DFT results

Sn$_3$Ge$_2$SiN$_8$ (Pm) was studied in r2SCAN0, where its computed widest gap near the Fermi level equals 3.421 eV and its computed gap between filled and empty levels equals 3.421 eV.

Within WC, a LiCuO$_2$(100) slab (C2/m) (10.0 Å film) is found to have an electron affinity of 5.83 eV.

a CuPt-ordered InGaSb$_2$(11$\bar{2}$0) slab (R3m) (4.5 Å film) was studied in PBE, where its ionization potential equals 4.83 eV.

Within HSE06, C substituting for N in gamma-Ge3N4 (Fd-3m) (1 in 16) is found to have a computed widest gap near the Fermi level of 1.519 eV, a computed gap between filled and empty levels of 0.000 eV, a net spin moment of the cell of 1 μB and a largest spin moment on one atom of 0.351 μB.

Within PBEsol, an In$_4$GaPAs$_4$(11$\bar{2}$0) slab (R3m) (4.2 Å film) is found to have an ionization potential of 5.21 eV.

Within PBE0@PBE, a neutral native Ge interstitial in GeSi$_2$N$_4$ (P2$_1$/m) (28-atom cell) is found to have a computed widest gap near the Fermi level of 3.422 eV and a computed gap between filled and empty levels of 3.422 eV.

GaAl$_4$P$_5$ (I$\bar{4}$) was studied in PBE+D3(BJ), where its hole mass (harmonic mean over directions) equals 0.324 m_e.

Within LDA, a neutral native S interstitial in TiSnS$_3$Se (P3m1) (24-atom cell) is found to have a computed gap between filled and empty levels of 0.000 eV.

Within MACE-MPA-0 (machine-learned potential), the (110) surface of Hf3AlN (Cmcm) (6.3 Å film) is found to have a surface energy of 2.01 J/m2.

Within r2SCAN+D3(BJ), P on the S site (site 5 of 5) in Sn$_4$S$_5$Se$_3$ (P1) (1 in 10) (remark: doubtful: it includes the strain energy of another functional's geometry) is found to have a substitution energy of 2.41 eV.

GeSiO4 (P-421m) was studied in HSE06@PBE, where its computed widest gap near the Fermi level equals 4.958 eV and its computed gap between filled and empty levels equals 4.958 eV.

a Sc$_2$In(10$\bar{1}$0) slab (P6$_3$/mmc) (4.3 Å film) was studied in PBEsol, where its mean distance to the nearest neighbour equals 2.918 Å, its distance between the film's outermost nuclei equals 3.076 Å and its shortest distance between two atoms equals 2.828 Å.

A (100) film of Au5Ag (about 14 Å thick ({111} on the underlying cubic axes)) was studied in PBE, where its density of states within about 0.2 eV of the Fermi level equals 0.292 states/eV per atom.

The (0001) surface of ReRu3 (P63/mmc) (8.7 Å film) was studied in PBEsol, where its density of states within about 0.2 eV of the Fermi level equals 1.224 states/eV per atom.

Within PET-MAD-S 1.6 (machine-learned potential), InGa$_2$Al$_3$P$_2$N$_4$ (Cm) is found to have a formation energy of -0.60 eV/atom.

Within PET-MAD-S 1.6 (machine-learned potential), PtPdGeSi (P21/m) is found to have a bulk modulus of 140 GPa.

an InAlBi$_2$(11$\bar{2}$0) slab (R$\bar{3}$m) (4.3 Å film) was studied in PBE, where its mean distance to the nearest neighbour equals 2.831 Å, its distance between the film's outermost nuclei equals 3.470 Å and its shortest distance between two atoms equals 2.827 Å.

Mo$_2$Te$_3$S (Cm) was studied in HSE06@PBE, where its computed smallest direct gap equals 1.356 eV.

A neutral Ga vacancy (next to 1 Ga and 3 Se) in Ga2TeSe (P63mc) (72-atom cell, from the pure elements) was studied in r2SCAN+D3(BJ) (remark: doubtful), where its formation energy equals 2.35 eV.

CdSiBi$_2$ (I$\bar{4}$2d) was studied in r²SCAN, where its volume equals 33.6 Å³/atom.

A two-dimensional (2D) nanosheet of W$_2$MoS$_3$Se$_3$ (Cm) (1 layer) was studied in PBE+D3(BJ), where its cleavage energy equals 0.54 J/m2.

fluorite-type PtAl2 (Fm-3m) was studied in revPBE, where its volume equals 17.9 Å³/atom. Experiment gives it a volume of 17.20 Å³/atom (diffraction).

A two-dimensional (2D) nanosheet of NiClI (R3m) (2 layers) was studied in rev-vdW-DF2 (remark: doubtful), where its work function equals 6.28 eV.

CaAgAs (P-62m) was studied in r²SCAN, where its formation energy equals -0.91 eV/atom.